Computed values

[r2SCAN] Ba1 Rh1 Sn2 (Cmcm): calculated band gap with spin-orbit coupling = 0.00 eV
[r2SCAN] Cu8 K3 Se6 (C2/m): electrons per atom (filled shells, K 3p) = 6.0, band centre from the Fermi level (filled shells, K 3p) = -14.66 eV, electrons per atom (filled shells, Cu 3d) = 9.8, band centre from the Fermi level (filled shells, Cu 3d) = -2.42 eV, electrons per atom (filled shells, Se 4p) = 5.0, band centre from the Fermi level (filled shells, Se 4p) = -3.54 eV
[r2SCAN] troilite (FeS) (P-62c): largest spin moment within a sphere = 3.18 μB, mean spin splitting in the top 1 eV of filled states = 0.030 eV, mean spin splitting in the bottom 1 eV of empty states = 0.011 eV, best other order less best altermagnet = 58 meV per magnetic atom; vs measured: ordered moment 3.21 μB (for Fe)
[r2SCAN+rVV10] Sr4PCl5 (Immm): electron density of states mass = 0.78 m_e, effective density of conduction states at 300 K = 1.7e+19 per cm³, distance to the next conduction band = 0.63 eV, hole mass = 1.3 m_e, hole density of states mass = 2.3 m_e, effective density of valence states at 300 K = 9e+19 per cm³
[r2SCAN+rVV10] H1 N3 (Cc): formation energy = 0.40 eV/atom
[r2SCAN shifted to the HSE06 gap] Cr1 Lu1 O1 S2 (C2/m): refractive index at long wavelengths = 2.81, electronic permittivity = 7.89, refractive index at 589 nm = 3.18, birefringence at long wavelengths = 0.290, birefringence at 589 nm = 0.499, onset of direct absorption at 1 per μm = 2.25 eV
[r2SCAN+U+rVV10] Br1 Cl7 V3 (Cm): electron mass within layers = 4.5 m_e, electron density of states mass = 7.0 m_e, effective density of conduction states at 300 K = 4.6e+20 per cm³, distance to the next conduction band of its spin = 0.14 eV, distance to the conduction bottom of the other spin = 1.75 eV, hole mass = 12 m_e
[r2SCAN] Fe4 Ni1 Pt4 (I4/mmm): sizes of spin moments (with spin-orbit coupling, Fe) = 3.23 μB, sizes of spin moments (with spin-orbit coupling, Ni) = 0.87 μB, sizes of spin moments (with spin-orbit coupling, Pt) = 0.42 μB, net spin moment (with spin-orbit coupling) = 14.85 μB per formula unit
[r2SCAN+rVV10] C₂₉H₃₂N₄O₄ (I-4): mean electron effective mass = 9.90 m_e
[r2SCAN] DyRuAsO (P4/nmm): electrons per atom (filled shells, As 4p) = 3.5, band centre from the Fermi level (filled shells, As 4p) = -4.06 eV, electrons per atom (filled shells, O 2p) = 4.9, band centre from the Fermi level (filled shells, O 2p) = -4.55 eV
[r2SCAN] O7 Sn1 Ti2 Zn2 (Cmc2₁): formation energy = -2.34 eV/atom
[r2SCAN] Ge2 La1 Pd1 Rh1 (P4/nmm): width of hyperbolic range = 0.00 eV, mean interband ε2 from 800 to 2500 nm = 34